First-principles data

| Formula | Symmetry | Case | Functional | Remark | Result | experiment |
|---|---|---|---|---|---|---|
| SrPb4Se5 | Immm | - | PET-OMat-S (machine-learned potential) | - | bulk modulus 44 GPa | - |
| CuSn2Sb3 | Cc | Bi substituting for Sn (site 2 of 2), 1 in 12 | optB88-vdW | - | density of states within about 0.4 eV of the Fermi level 0.244 states/eV per atom | - |
| Ba1 Ca2 P2 | P-3m1 | - | DFT-PBEsol | doubtful: it relaxed to a cell whose proportions differ from the given one's by over 8% | shear modulus (Hill average) 23.24 GPa; Young's modulus (Hill average) 59.00 GPa; Poisson's ratio (Hill average) 0.269; longitudinal speed of sound in a polycrystal 4.866 km/s; transverse speed of sound in a polycrystal 2.734 km/s; elastic Debye temperature 292.0 K | - |
| Ag1 Br3 Cl1 Cs2 Li1 | P4mm | - | DFT-PBEsol | - | shear modulus (Hill average) 5.51 GPa; Young's modulus (Hill average) 15.01 GPa; elastic constant C11 24.56 GPa; elastic constant C12 21.90 GPa; elastic constant C13 8.31 GPa; elastic constant C33 35.87 GPa | - |
| Mo1 Ta6 | I4/mmm | substitutional niobium on the tantalum site (Nb_Ta) (site 2 of 3), substituted fraction x = 1/30 | DFT-r2SCAN | - | lattice constant a 3.269 Å; lattice constant c 23.11 Å; mean distance from the doped site to its 8 nearest neighbours 2.835 Å; change in volume per atom 0.002 % | - |
| ordered Hf0.5Zr0.5SSe | P21/m | nanosheet, 1-layer-thick film | r2SCAN+D3(BJ) | - | formation energy -1.64 eV per atom | - |
| MnAsS4 | - | Ge substituting for As in a sheet, 1 in 6 | DFT-HSE06 | - | density of states within about 0.4 eV of the Fermi level 0.140 states/eV per atom; spin polarisation near the Fermi level 1.04 %; net spin moment of the cell 13.79 μB; largest spin moment on one atom 3.209 μB | - |
| ordered AlP0.2As0.2Sb0.6 | R3m | substitutional zinc on the aluminum site (Zn_Al) (next to 3 P and 1 Sb), substituted fraction x = 1/20 | DFT-PBEsol | - | substitution energy 0.52 eV | - |
| Au3 Ba2 Ga3 Sr1 Zn6 | Fmm2 | - | DFT-r2SCAN | - | density of states within about 0.4 eV of the Fermi level 0.453 states/eV per atom; energy of mixing from BaAuZn2Ga and SrAuZn2Ga in the I4mm structure 1.526 meV/atom | - |
| Au3 Ga4 La2 Zn1 | P-4m2 | neutral lanthanum vacancy defect (v_La), 30 atoms/cell | DFT-PBEsol | - | density of states within about 0.4 eV of the Fermi level 0.485 states/eV per atom | - |
| Al12 Ru1 | Im-3 | (001) face, 3.7 Å thick film | DFT-HSE06 | doubtful | density of states within about 0.2 eV of the Fermi level 0.345 states/eV per atom | - |
| Mo13 Ti3 | Amm2 | neutral molybdenum vacancy defect (v_Mo) (site 1 of 7), 32 atoms/cell | HSE12s | - | density of states within about 0.4 eV of the Fermi level 0.629 states/eV per atom | - |
| ordered Cd0.2Hg0.4Zn0.4Se | Imm2 | (100) face, 8.3 Å thick film | vdW-DF2 | - | ionization energy 5.48 eV | - |
| Po1 S3 Sr4 | Pm-3m | - | SG4 | doubtful: it includes the strain energy of another functional's geometry | formation energy -1.79 eV per atom | - |
| Cu3 Ni8 | C2/m | (100) face, 11.3 Å thick film | DFT-PBEsol | - | magnetic moment 0.39 μB per atom | - |
| Bi4 S1 Y5 | I4/m | (001) face, 12.3 Å thick film | DFT-r2SCAN | - | work function 3.53 eV | - |
| Rh4 Ru1 | I4/m | (001) face, 3.8 Å thick film | DFT-PBEsol | - | work function 5.28 eV | - |
| Au6 Ca1 Zn6 | P6/mmm | neutral gold-on-zinc antisite defect (Au_Zn), 39-atom host supercell, chemical potentials taken from the elemental phases | DFT-PBEsol | - | formation energy 0.19 eV | - |
| ordered Sc0.625Ga0.375N | P2/m | substitutional tin on the gallium site (Sn_Ga) (site 2 of 2), substituted fraction x = 1/6 | DFT-PBEsol | - | substitution energy 1.32 eV | - |
| Ga2 La1 Pd1 Pt1 | P4/nmm | (100) face, 8.6 Å thick film | r2SCAN+SOC | - | computed band gap 0.00 eV | - |
| ordered W0.25Mo0.75S0.5Te1.5 | Imm2 | substitutional bismuth on the tellurium site (Bi_Te) (next to 3 Mo), substituted fraction x = 1/12 | r2SCAN+rVV10 | - | lattice constant a 3.448 Å; lattice constant b 28.06 Å; lattice constant c 5.956 Å; mean distance from the doped site to its 3 nearest neighbours 2.853 Å; change in volume per atom -0.072 % | - |
| rutile tin dioxide | - | substitutional silver on the tin site (Ag_Sn), substituted fraction x = 1/8 | r2SCANh | doubtful: a missing or small moment may come from starting with too little spin, or none | computed widest gap near the Fermi level 1.013 eV; net spin moment of the cell 0.000 μB; largest spin moment on one atom 0.000 μB | undoped SnO2 (rutile, P42/mnm): band gap = 3.8 eV (powder, UV-vis-NIR diffuse reflectance) |
| Hf2 O1 | - | (001) slab, thickness t ≈ 8 Å | DFT-PBEsol | - | lattice constant a 5.041 Å; lattice constant b 5.658 Å; mean distance to the nearest neighbour 2.170 Å; height between the outermost atoms 6.079 Å | - |
| Nb5Si3 | Fmmm | Ta substituting for Nb (11-fold site), 1 in 20 | DFT-PBEsol | - | density of states within about 0.4 eV of the Fermi level 0.422 states/eV per atom | - |
| B1 Fe6 Si2 | P31m | - | DFT-PBEsol | - | density of states within about 0.4 eV of the Fermi level 0.711 states/eV per atom; spin polarisation near the Fermi level -39.17 %; largest spin moment on one atom 2.145 μB | - |
| iron monoboride | Cmcm | substitutional scandium on the iron site (Sc_Fe), substituted fraction x = 1/12 | PBEsol+DMFT | - | largest lasting moment of a d shell in the paramagnet 1.095 μB; largest instantaneous moment of a d shell 1.980 μB | - |
| Ga1 N2 P1 Zr4 | P-6m2 | neutral phosphorus interstitial (P_i), 32-atom host supercell, chemical potentials taken from the elemental phases | DFT-HSE06 | doubtful: it includes the strain energy of another functional's geometry | formation energy -0.26 eV | - |
| Ga6 Ti1 | P63/mmc | substitutional niobium on the titanium site (Nb_Ti), substituted fraction x = 1/6 | DFT-r2SCAN | - | lattice constant a 5.559 Å; lattice constant c 8.890 Å; mean distance from the doped site to its 12 nearest neighbours 2.786 Å; change in volume per atom 0.321 % | - |
| Au1 Sn1 Zr6 | Pm-3 | neutral zirconium vacancy defect (v_Zr), 32 atoms/cell | DFT-r2SCAN | - | density of states within about 0.4 eV of the Fermi level 0.930 states/eV per atom | - |
| strontium mononitride | C2/m | - | DFT-r2SCAN | - | formation energy -0.65 eV per atom | - |
| Mg2Mo3O8 | P63mc | V substituting for Mo, 1 in 6 | DFT-HSE06 | doubtful: it includes the strain energy of another functional's geometry | substitution energy -1.95 eV | - |
| Nb1 Ti1 | P4/nmm | (001) face, 19.3 Å thick film | DFT (LDA) | - | work function 3.59 eV | - |